Calculated properties

[DFT-r2SCAN] Ta2Au intermetallic (space group Cmme): atomic volume = 18 Å3/atom
[DFT-r2SCAN] Li4Be2CO2 (space group R-3m): atomic volume = 7 Å3/atom
[r2SCAN+rVV10] CsHS (cesium hydrogen sulfide) (space group I4/m): atomic volume = 25 Å3/atom
[DFT-r2SCAN] Rb2MoO4 (space group P21/c): atomic volume = 20 Å3/atom; vs lab value: Rb2MoO4 (C2/m): volume = 20.24 Å³/atom (diffraction)
[DFT-r2SCAN] alpha-PbO2-type germanium oxide (space group Pbcn): atomic volume = 9 Å3/atom; vs lab value: GeO2 (P42/mnm): volume = 9.20 Å³/atom (diffraction)
[DFT-r2SCAN] CoP2 (space group P21/c): atomic volume = 13 Å3/atom
[DFT-r2SCAN] Pb2BiTe4 (space group R-3m): atomic volume = 36 Å3/atom
[DFT-PBEsol] CaAl6 intermetallic (space group P42/mnm): atomic volume = 19 Å3/atom
[DFT-r2SCAN] gamma-CuI (space group F-43m): atomic volume = 27 Å3/atom; vs lab value: volume = 27.74 Å³/atom (diffraction)
[DFT-r2SCAN] PdPtGe (space group Pnma): atomic volume = 17 Å3/atom
[DFT-r2SCAN] Al2V2Re2O15 (space group R32): atomic volume = 16 Å3/atom
[DFT-PBE] AcPt3Zn2 intermetallic (space group P6/mmm): atomic volume = 19 Å3/atom
[DFT-r2SCAN] K4CdAs2 (space group R-3m): atomic volume = 38 Å3/atom; vs lab value: volume = 38.42 Å³/atom (diffraction)
[DFT-r2SCAN] strontium lutetium tantalum oxide (Sr2LuTaO6) (space group C2/m): atomic volume = 14 Å3/atom
[r2SCAN+rVV10] lithium palladium oxide (Li2PdO3) (space group C2/m): atomic volume = 9 Å3/atom
[DFT-r2SCAN] calcium palladium antimonide (CaPd7Sb) (space group P4/mmm): atomic volume = 17 Å3/atom
[DFT-r2SCAN] orthorhombic potassium calcium fluoride (space group Pnma): atomic volume = 17 Å3/atom
[r2SCAN+rVV10] Sr2O(O2) (space group C2/m): atomic volume = 15 Å3/atom
[DFT-r2SCAN] scandium ruthenium germanide (ScRuGe) (space group P-62m): atomic volume = 16 Å3/atom
[DFT-PBEsol] barium nickel arsenide (BaNiAs) (space group Pnma): atomic volume = 23 Å3/atom
[r2SCAN+rVV10] lanthanum indium iodide (LaInI) (space group R-3m): atomic volume = 36 Å3/atom
[DFT-r2SCAN] wurtzite magnesium sulphide: atomic volume = 23 Å3/atom; vs lab value: MgS (Fm-3m): volume = 17.61 Å³/atom (diffraction)
[r2SCAN+rVV10] delafossite copper(I) aluminate (space group R-3m): atomic volume = 10 Å3/atom; vs lab value: volume = 10.04 Å³/atom (diffraction)
[DFT-r2SCAN] ThAu2Hg intermetallic (space group Cmcm): atomic volume = 23 Å3/atom
[r2SCAN+rVV10] Sc2CI2 (space group R-3m): atomic volume = 23 Å3/atom
[DFT-HSE06] K3ScBr6 (space group P21/c): atomic volume = 35 Å3/atom
[r2SCAN+rVV10] BeO (beryllia) (space group Pbam): atomic volume = 7 Å3/atom; vs lab value: BeO (P63mc): volume = 6.90 Å³/atom (diffraction)
[DFT-r2SCAN] lithium barium oxide (Li2BaO2) (space group C2/c): atomic volume = 14 Å3/atom
[r2SCAN+rVV10] Ra3SbO (space group Pm-3m): atomic volume = 34 Å3/atom
[DFT-r2SCAN] strontium copper carbide (SrCuC) (space group C2/m): atomic volume = 21 Å3/atom
[r2SCAN+U] barium nickel fluoride (Ba2NiF6) (space group I4/mmm): atomic volume = 15 Å3/atom
[DFT-PBE] titanium tin carbide (Ti3Sn2C2) (space group P-3m1): atomic volume = 15 Å3/atom